At the HSE level, SrIn2P2 (P63/mmc) shows a V/N of 26.3 Å³ per atom. In experiments on SrIn2P2 (P63/mmc), the volume is 25.86 Å³/atom (90 K, diffraction).
According to r²SCAN, N_i in rutile tin(IV) oxide (P42/mnm, no. 136) has a N binding energy (one added atom) of -5.22 eV, a lattice volume expansion due to a single nitrogen interstitial of 10.1 Å³ and a change in total magnetic moment of the cell on adding one N atom of 1 Bohr magnetons.
At the the study of adsorption in HSE06 (starting from r2SCAN+rVV10's structures) level, the (112) face of ordered InAs0.5P0.5 (P-4m2, no. 115) shows a HSE06-calculated oxygen adsorption energy ΔE_O of 1.08 eV, a HSE06-calculated sulfur adsorption energy ΔE_S of 0.36 eV and a HSE06 adsorption energy of O relative to that of S of 0.72 eV.
At the r2SCAN+rVV10 level, BaPdSb2 (P4/nmm, no. 129) shows a net spin moment of 0.00 μ_B/atom.
According to r²SCAN, the (001) face of LiO5Sc4 (I4/m, no. 87) has a surface formation energy of 1.18 J m⁻².
According to HSE, BeSe4Zn3 (I-42m, no. 121) has a computed lowest direct bandgap of 2.98 eV and a computed energy gap including spin-orbit interaction of 2.84 eV.
At the r²SCAN level, AlTb3 (Pm-3m, no. 221) shows a V/N of 27.0 Å³ per atom.
At the r²SCAN level, ordered Sn0.1Si2.9N4 (Pm, no. 6) shows a V/N of 10.6 Å³ per atom.